Simulation summary

- Sc3Ru2Ga (P4/mmm), +1% biaxial strain in the (001) plane: HSE06 atomic volume 17 A^3/atom
- Rh4AuMg3 (I41/amd), at 7.5 GPa: PET-OMAD-S (machine-learned potential) atomic volume 14 A^3/atom
- arsenic (C2/m, No. 12): rVV10 (remark: doubtful: it relaxed to a cell whose proportions differ from the given one's by over 8%) atomic volume 24 A^3/atom [measured: As (R-3m): volume = 21.53 Å³/atom (diffraction)]
- C8H6I4 (P-1, No. 2), at 6 GPa: PET-OMAD-S+D3(BJ) (machine-learned potential) atomic volume 12 A^3/atom
- FeO6Sr2Zn (Fm-3m, No. 225), at 6 GPa: PBEsol atomic volume 11 A^3/atom
- Pd3Zr (Pm-3m, No. 221): PBEsol atomic volume 16 A^3/atom [measured: Pd3Zr (P63/mmc): volume = 15.74 Å³/atom (diffraction)]
- F6FeGaIn (C2, No. 5): HSE06 atomic volume 17 A^3/atom
- tetradymite-type Bi2Te2Se (R-3m), +3% uniaxial strain along [11-20]: optB86b-vdW atomic volume 33 A^3/atom